Computed values

Q: What does MACE-MPA-0 (machine-learned potential) give for rhombohedral scandium indium aluminum oxide ScInAl<sub>2</sub>O<sub>6</sub> (R3, no. 146) ((11-20) in-plane biaxial strain of +1%) (remark: without LO-TO splitting)?
A: The highest zone-center phonon frequency is 656 cm⁻¹.

Task: estimate the MACE-MPA-0 (machine-learned potential) result for Mn2FeCo (Pmm2) (remark: without LO-TO splitting).
Answer: highest zone-center phonon frequency 226 cm⁻¹

Task: estimate the PBEsol result for TaNb3 (Pm-3n) (on the lattice of TaMo3) (remark: without LO-TO splitting).
Answer: highest zone-center phonon frequency 247 cm⁻¹

Task: estimate the PBEsol result for trigonal HgCd<sub>2</sub>S<sub>2</sub>Se (P3m1, no. 156) (remark: without LO-TO splitting).
Answer: highest zone-center phonon frequency 286 cm⁻¹

Task: estimate the Stillinger-Weber (force field) result for CdHgSe2 (P3m1) (+1.5% uniaxial strain along [1-100]) (remark: without LO-TO splitting).
Answer: highest zone-center phonon frequency 248 cm⁻¹

Q: What does PET-OMat-S (machine-learned potential) give for wurtzite CdSe (P63mc) (+2.25% shear strain between [11-20] and [1-100]) (remark: without LO-TO splitting)?
A: The highest zone-center phonon frequency is 174 cm⁻¹.

Task: estimate the PET-OMat-S (machine-learned potential) result for BaCuAlH6 (F-43m) (remark: without LO-TO splitting).
Answer: highest zone-center phonon frequency 1269 cm⁻¹

In the lab, unstrained CoSi (B20 cubic, P213) shows a highest zone-centre phonon of 423.4 cm⁻¹ (single crystal, 40 K, inelastic neutron scattering).
Task: estimate the PET-MAD-S 1.6 (machine-learned potential) result for B20 CoSi (P2<sub>1</sub>3, no. 198) ((001) in-plane biaxial strain of -3%, no out-of-plane cell relaxation) (remark: without LO-TO splitting).
Answer: highest zone-center phonon frequency 495 cm⁻¹

Q: What does PBE+D3(BJ) give for tetragonal Cu-Bi compound CuBi<sub>2</sub> (I4/mmm, no. 139) (cell parameters taken from CuIn<sub>2</sub>) (remark: without LO-TO splitting)?
A: The highest zone-center phonon frequency is 160 cm⁻¹.

Task: estimate the PBE result for a sheet of tin selenide SnSe (remark: doubtful: the cell's symmetry or starting geometry may have kept it from a lower structure; without LO-TO splitting).
Answer: highest zone-center phonon frequency 192 cm⁻¹

Q: What does PET-OMAD-S+D3(BJ) (machine-learned potential) give for trigonal Ga<sub>4</sub>Te<sub>2</sub>SeS (P3m1, no. 156) (remark: without LO-TO splitting)?
A: The highest zone-center phonon frequency is 308 cm⁻¹.

Experimentally, HfO2 (monoclinic, P21/c) has a highest zone-centre phonon of 774 cm⁻¹ (highest Raman-active mode, Raman spectroscopy).
Task: estimate the PBE result for rutile HfO<sub>2</sub> (remark: without LO-TO splitting).
Answer: highest zone-center phonon frequency 778 cm⁻¹

Measurements on BAs (zinc blende, F-43m) find a highest zone-centre phonon of 698 cm⁻¹ (single crystal, 294 K, Raman spectroscopy).
Q: What does r2SCAN+rVV10 give for hexagonal BAs (P6<sub>3</sub>/mmc, no. 194) (remark: without LO-TO splitting)?
A: The highest zone-center phonon frequency is 839 cm⁻¹.

Task: estimate the PBE+D3(BJ) result for orthorhombic tungsten molybdenum selenide WMoSe<sub>4</sub> (Pmmn, no. 59) (-4.5% [001] uniaxial strain) (remark: without LO-TO splitting).
Answer: highest zone-center phonon frequency 343 cm⁻¹

Q: What does MACE-MPA-0 (machine-learned potential) give for orthorhombic In<sub>3</sub>GaTe<sub>2</sub>Se<sub>2</sub> (F222, no. 22) (remark: without LO-TO splitting)?
A: The highest zone-center phonon frequency is 209 cm⁻¹.

Task: estimate the PBEsol result for rhombohedral ZrSi<sub>2</sub>N<sub>4</sub> (R3m, no. 160) ((0001) in-plane biaxial strain of +2.4%) (remark: without LO-TO splitting).
Answer: highest zone-center phonon frequency 921 cm⁻¹